Formula & Symmetry & Case & Functional & Remark & Result & lab value \\
\hline
tetragonal Mg$_2$Co$_3$Cu$_3$C$_2$ & P$\bar{4}$m2 & same cell size and shape as Mg$_2$Co$_3$Pt$_3$C$_2$ & LAK & - & net magnetic moment 0.5 μB per atom & - \\
CuSe & Fm-3m & - & PBE & - & density of states within about 0.2 eV of the Fermi level 0.530 states/eV per atom; mean Fermi velocity 8.121 10⁵ m/s; energy relative to the P63/mmc structure 70.62 meV/atom & - \\
1T-NiTe2 & P-3m1 & +1% biaxial strain in the (0001) plane & LDA & - & volume 22 Å³ per atom & unstrained NiTe2 (P-3m1): volume = 22.94 Å³/atom (diffraction) \\
tetragonal SrAgOF & P4/nmm & at 2 GPa & PBE & - & lattice constant a 3.801 Å; lattice constant c 8.641 Å; density 6.131 g/cm³; mean distance to the nearest neighbour 2.481 Å; shortest distance from F to its first shell of neighbours 2.435 Å; longest distance from F to its first shell of neighbours 2.688 Å & - \\
WMoTe$_4$ & - & nanosheet, uniaxially strained by +6% along a shortest lattice vector & PBE & - & calculated smallest direct gap 0.841 eV & - \\
A-type Sc$_2$O$_3$ & - & - & LDA (VWN) & - & calculated smallest direct gap 3.780 eV & Sc2O3 (Ia-3): optical gap = 5.65 eV (polycrystal, Tauc analysis of the UV absorption edge) \\
monoclinic SrAl$_4$O$_7$ & C2/c & under uniaxial strain of -2.4% in the [100] direction & HSE06@PBE & - & calculated band gap 5.6 eV & SrAl4O7 (C2/c): optical gap = 5.11 eV (powder, doped with 15% Dy3+, combustion synthesis, UV absorption) \\
Mo$_3$S$_4$Se$_2$ & - & nanosheet & PBE & doubtful & electron affinity 3.9 eV & - \\
rhombohedral GaAlO$_3$ & R$\bar{3}$ & ε$_{biax}$ = -0.8% in the (0001) plane & HSE06@PBE & - & calculated band gap 5.7 eV & GaAlO3 (alloy, R-3c): band gap = 6.45 eV (film, XPS energy-loss onset) \\
wurtzite GaN & P6$_3$mc & - & PBEsol & - & formation energy -0.6 eV per atom & formation enthalpy = -37.7 kcal/mol, or -0.817 eV/atom (N2 equilibrium pressure) \\
orthorhombic GeSe & - & ε$_{biax}$ = -1% in the (100) plane & rev-vdW-DF2 & - & energy relative to the unstrained cell 1.620 meV/atom; mean in-plane stress, positive in tension -1.041 GPa & - \\
monoclinic MgHg$_3$Te$_4$ & Cm & - & MACE-MPA-0 (machine-learned potential) & - & formation energy -0.4 eV per atom & - \\
rhombohedral CrRu$_3$Si$_4$ & R3 & - & PBE & - & net magnetic moment 0.2 μB per atom & - \\
gray antimony (Sb) & - & ε$_{biax}$ = -2% in the (0001) plane & PBEsol & - & volume 29 Å³ per atom & unstrained Sb (R-3m): volume = 29.96 Å³/atom (4 K, diffraction) \\
rhombohedral Sn$_2$SeTe & R$\bar{3}$m & at 6 GPa & PBEsol & without LO-TO splitting & highest zone-center phonon frequency 143 cm⁻¹ & - \\
monoclinic ScGa$_2$AlSe$_6$ & Cm & at 3 GPa & PET-OMAD-S (machine-learned potential) & - & volume 22 Å³ per atom & - \\
monoclinic WMoO$_6$ & P2$_1$ & ε$_{biax}$ = +1.6% in the (001) plane & WC & - & volume 14 Å³ per atom & - \\
Al3P2As & Imm2 & - & PET-OMat-S+D3(BJ) (machine-learned potential) & - & volume 21 Å³ per atom & - \\
monoclinic Ti$_3$PtSi$_4$ & Pm & under uniaxial strain of -1% in the [001] direction & PBEsol & - & longest distance from Ti to its first shell of neighbours 2.735 Å & - \\
Pb2ZrTiO6 & Pmm2 & - & SevenNet-0 (machine-learned potential) & - & formation energy -2.4 eV per atom & - \\
B2 CoTi & Pm-3m & - & RPBE & - & largest spin moment on one atom 1.047 μB & - \\
TaW2MoS8 & Pmm2 & - & PBE & - & density of states within about 0.4 eV of the Fermi level 0.210 states/eV per atom & - \\
Zn2SiO4 & I-42d & - & r2SCAN & - & calculated smallest direct gap 3.472 eV & Zn2SiO4 (willemite, R-3): band gap = 5.4 eV \\
AgTa$_2$S$_4$ & - & nanosheet & r2SCAN & - & density of states within about 0.2 eV of the Fermi level 0.315 states/eV per atom & - \\
hexagonal NaCl & P6$_3$/mmc & - & HSE06 & - & calculated band gap 6.1 eV & NaCl (NaCl structure, Fm-3m): band gap = 8.6 eV \\
rhombohedral Si$_2$GeSn & R3m & - & PBEsol & - & density of states within about 0.2 eV of the Fermi level 0.063 states/eV per atom & - \\
rhombohedral NbSiC$_2$ & R3m & - & MACE-MPA-0 (machine-learned potential) & - & bulk modulus 157 GPa & - \\
trigonal MgZnSe$_2$ & P3m1 & +1% [1$\bar{1}$00] uniaxial strain, lateral dimensions fixed & PBE & - & static dielectric constant 9 & - \\
NaLiSc2S4 & P4/mmm & - & PBE & - & volume 18 Å³ per atom & - \\
rhombohedral WSiC$_2$ & R3m & - & PBEsol & - & volume 12 Å³ per atom & - \\
monoclinic LaScSi$_2$O$_7$ & C2 & same cell size and shape as LaLuSi$_2$O$_7$ & PBEsol & doubtful & hole mass (harmonic mean over directions) 2.105 m_e & - \\
monoclinic GeSi$_2$N$_4$ & P2$_1$/m & ε$_{biax}$ = -3.6% in the (001) plane & GFN1-xTB (tight binding) & - & energy relative to the unstrained cell 30.27 meV/atom; mean in-plane stress, positive in tension -11.74 GPa & - \\